First-principles data

## Al2Ru in I4/mmm, no. 139
DFT-PBEsol results
volume: 13.7 Å³/atom

## RbMoSeO6 in P312, +3% uniaxial strain along [11-20], other dimensions held
DFT-r2SCAN results
mean distance to the nearest neighbour: 1.986 Å

## Ga2SbAs in P3m1, no. 156, 3:3 superlattice
DFT-r2SCAN results
mean lattice thermal conductivity at 300 K: 18.62 W/(m K)
lattice thermal conductivity across the c axis at 300 K: 21.33 W/(m K)
lattice thermal conductivity along the c axis at 300 K: 13.19 W/(m K)
mean lattice thermal conductivity at 300 K with a single isotope of each element: 19.01 W/(m K)

## ScHfRuPt in F-43m
WC results
density of states within about 0.2 eV of the Fermi level: 0.724 states/eV per atom
mean Fermi velocity: 4.688 10⁵ m/s

## NaSbSe2 in R-3m, no. 166, -1.5% isotropic strain within the (11-20) plane
DFT-HSE06 results
lattice constant c: 20.85 Å
density: 4.976 g/cm³
mean distance to the nearest neighbour: 2.886 Å
shortest distance from Na to its first shell of neighbours: 2.970 Å
longest distance from Na to its first shell of neighbours: 3.020 Å
strain normal to the (11-20) plane: 0.849 %
experimental value: unstrained NaSbSe2 (β, NaCl type, high-temperature modification, Fm-3m): density 4.73 g/cm³ (X-ray density)

## BeHg2MgTe4 in I-4
DFT-r2SCAN results
lowest optical phonon at the zone centre (negative if imaginary): 28.31 cm⁻¹

## Al7GaN4P4 in R3m, no. 160
DFT-r2SCAN results
formation energy: -0.76 eV/atom

## TaCrSrBaO6 in F-43m, no. 216, under an applied pressure of 6 GPa
DFT-HSE06 results
remark: not the ground state
lattice constant a: 7.881 Å
density: 7.516 g/cm³
mean distance to the nearest neighbour: 2.132 Å
shortest distance from O to its first shell of neighbours: 1.968 Å
longest distance from O to its first shell of neighbours: 1.972 Å
change in volume: -3.061 %

## SrAgZnGa in R3m
revTPSS results
density of states within about 0.2 eV of the Fermi level: 0.528 states/eV per atom
mean Fermi velocity: 5.434 10⁵ m/s

## NiCu2 in I4/mmm
DFT-r2SCAN results
lowest optical phonon at the zone centre (negative if imaginary): 162.9 cm⁻¹

## CrGe2 in I4/mmm
SevenNet-0 (machine-learned potential) results
shear modulus (Hill average): 23.67 GPa
Young's modulus (Hill average): 64.94 GPa
elastic constant C11: 105.7 GPa
elastic constant C12: 64.50 GPa
elastic constant C13: 73.39 GPa
elastic constant C33: 135.0 GPa

## Zn4Mg3Se7 in R3m, no. 160
DFT-HSE06 results
computed band gap: 2.56 eV

## Mg4SnSiO8 in I-4
DFT-PBEsol results
static dielectric constant: 9.9

## AlGaSb2 in P3m1, no. 156
M08-HX results
computed band gap: 3.16 eV

## Sr2Si3Al5 in P-4m2
DFT-HSE06 results
computed band gap: 0.00 eV

## diamond-cubic Ge, under an applied pressure of 1 GPa
DFT-r2SCAN results
computed band gap: 0.48 eV

## CdZnSSe in Cm, no. 8, under an applied pressure of 0.5 GPa
GW (G0W0@HSE06) results
computed band gap: 2.57 eV
experimental value: Cd0.5Zn0.5S0.5Se0.5 (wurtzite, P63mc): band gap 2.45 eV (film, 300 K, optical transmission)

## LaAlSb2S6 in R3m
r²SCAN+D3(BJ) results
volume: 23.9 Å³/atom

## NaAg2AsSe4 in I-4, no. 82
DFT-r2SCAN results
density: 4.765 g/cm³
mean distance to the nearest neighbour: 2.489 Å
lattice constant a: 5.981 Å
lattice constant c: 12.27 Å
mean distance from the Na site to its 4 nearest neighbours: 2.803 Å

## CrB-type NiB
DFT-PBEsol results
phonon-limited resistivity at 300 K: 9.9 μΩ cm
experimental value: resistivity 50 μΩ cm (298 K)

## Al2CuIr in P63mc, no. 186
DFT-PBEsol results
phonon-limited resistivity at 300 K: 13.8 μΩ cm

## NbSiBi in P4/nmm, no. 129
DFT-PBEsol results
formation energy: -0.29 eV/atom

## W3MoTe8 in P-6m2, no. 187
r²SCAN+rVV10 results
computed band gap: 1.10 eV

## InAgTe2 in P-4m2, no. 115
mBEEF results
volume: 33.9 Å³/atom
experimental value: InAgTe2 (I-42d): volume 33.02 Å³/atom (diffraction)

## TaMoRu4Rh2 in P4/mmm
PET-OMat-S (machine-learned potential) results
lowest optical phonon at the zone centre (negative if imaginary): 111.8 cm⁻¹

## CuAg4 in Immm, no. 71
DFT-PBEsol results
lowest optical phonon at the zone centre (negative if imaginary): 62.41 cm⁻¹

## Cu3Ni in Pmmm, no. 47
HISS results
remark: doubtful: it includes the strain energy of another functional's geometry
energy relative to the I4/mmm structure: 5.53 meV/atom

## Bi3Rh4Zr4Sb in P-43m, no. 215
vdW-DF3-opt1 results
volume: 21.4 Å³/atom

## K2NiF4-type SnBa2O4, ε_[001] = -1%, uniaxial
rigid-ion Morse (force field) results
volume: 16.3 Å³/atom
experimental value: unstrained SnBa2O4 (I4/mmm): volume 16.17 Å³/atom (diffraction)

## AgYTe2 in C2/m, no. 12
vdW-DF-cx results
volume: 27.7 Å³/atom

## Cu5Ti in Cmmm, no. 65
EAM (force field) results
remark: doubtful: it relaxed to a cell whose proportions differ from the given one's by over 8%
bulk modulus: 63 GPa

## Al2CuPt in P-6m2, no. 187
MACE-MPA-0 (machine-learned potential) results
formation energy: -0.44 eV/atom